Calculated properties

crystal, space group, system, measured, theory, remark, result
Ti2GaAl, P4/mmm, -, -, LDA, -, density of states within about 0.2 eV of the Fermi energy 0.756 states/eV per atom
zincblende InP, No. 216, -, "highest zone-centre phonon 306.9 cm⁻¹ (zinc blende (B3), confocal micro-Raman)", GGA-PBEsol, without LO-TO splitting, maximum zone-center phonon frequency (no LO-TO splitting) 296 cm⁻¹
CuNaAs, No. 194, -, -, SevenNet-l3i5 (machine-learned potential), -, Voigt–Reuss–Hill shear modulus 17.49 GPa; VRH-averaged elastic modulus E 46.11 GPa; elastic stiffness coefficient c11 95.80 GPa; elastic stiffness coefficient c12 61.47 GPa; elastic stiffness coefficient c13 18.38 GPa; elastic stiffness coefficient c33 44.29 GPa
GaMnGe, No. 129, -, "ordered moment 1.66 μB (Cu2Sb type, for Mn, M(I) site)", LDA, -, density of states within about 0.2 eV of the Fermi energy 0.473 states/eV per atom; spin polarization near E_F 26.00 %; largest single-site spin moment (m_max) 2.473 μ_B
VInY2O7, No. 8, -, -, SCAN, -, computed bandgap energy 3.4 eV
ZnHgSSe, No. 160, -, -, GGA-PBEsol, -, atomic volume 24 Å^3/atom
Cd3AsBi, No. 67, -, -, GGA-PBE, -, atomic volume 30 Å^3/atom
MoWS4, -, "two-dimensional crystal, +1% biaxial strain in its plane", -, rev-vdW-DF2, -, computed minimum direct band gap 1.700 eV
Ru12Mo3W, No. 25, -, -, GGA-PBEsol, -, density of states within about 0.4 eV of the Fermi energy 0.956 states/eV per atom
ZrS2, P21/c, +0.75% uniaxial strain along [001], unstrained ZrS2 (P-3m1): density 3.82 g/cm³ (pycnometry), GGA-PBEsol, -, unit-cell edge length a 6.046 Å; b-axis lattice constant 6.326 Å; lattice parameter c 6.346 Å; ρ 4.309 g/cm³; mean NN distance 2.519 Å; minimum distance from Zr to its nearest neighbors 2.472 Å
GeSi2O6, No. 5, -1.6% uniaxial strain along [001], -, GGA-PBE, -, computed bandgap energy 4.6 eV
Bi4SbO4Br, No. 12, -, -, MACE-MPA-0 (machine-learned potential), -, atomic volume 21 Å^3/atom
BiSbS3, -, "two-dimensional crystal, +0.8% biaxial strain in its plane", -, MACE-MPA-0 (machine-learned potential), -, strain energy per atom 0.820 meV per atom; avg. in-plane σ_2D (tension > 0) 0.578 N/m
InAgOSe, No. 156, -, -, LDA, -, density of states within about 0.2 eV of the Fermi energy 0.480 states/eV per atom
Pb3La, No. 221, -, -, GGA-PBEsol, -, density of states within about 0.4 eV of the Fermi energy 0.588 states/eV per atom
PbS2, No. 140, +1% biaxial strain in the (100) plane, -, r²SCAN, -, lattice parameter c 7.628 Å; ρ 6.258 g/cm³; mean NN distance 2.410 Å; minimum distance from S to its nearest neighbors 2.072 Å; d_max from S to its first coordination shell 2.072 Å; ε_zz (z normal to the (100) plane) -1.185 %